DFT results

- Zn$_3$S$_2$Se (Cm, #8), -2.4% [100] uniaxial strain: GGA-PBEsol effective mass of electrons 0.15 m0
- HfTiN2 (P-6m2): GGA-PBEsol electronic density of states near the Fermi level (within about 0.2 eV) 0.630 states/eV per atom, ⟨v$_F$⟩ 2.898 10⁵ m/s, near-E$_F$ spin polarization 13.07 %, maximum spin magnetic moment on a single atom 0.399 μ_B
- SnSi$_{11}$ (P3m1, #156): GGA-PBEsol compression modulus 86 GPa
- beta-Zr (Im-3m): PET-MAD-S 1.6 (machine-learned potential) average volume per atom 23.2 Å3/atom [expt.: volume = 23.72 Å³/atom (diffraction)]
- ordered K$_{0.5}$Li$_{3.5}$NiO$_3$ (C2/m, #12): r²SCAN maximum spin magnetic moment on a single atom 1.460 μ_B
- CuCd4As3 (P-6m2): MACE-MPA-0 (machine-learned potential) (remark: doubtful: it relaxed to a cell whose proportions differ from the given one's by over 8%; without LO-TO splitting) highest phonon wavenumber at q = 0 (without LO–TO splitting) 153 cm-1
- GeSb2S4 (R3m): r²SCAN+rVV10 average volume per atom 23.3 Å3/atom
- ordered GeTe$_{0.25}$Se$_{0.75}$ (R3m, #160), +3.6% strain along [0001], no Poisson relaxation: PET-MAD-S 1.6 (machine-learned potential) (remark: doubtful: it relaxed to a cell whose proportions differ from the given one's by over 8%) strain energy E$_s$ 1.961 meV atom⁻¹, uniaxial stress (+ tensile, − compressive) 0.621 GPa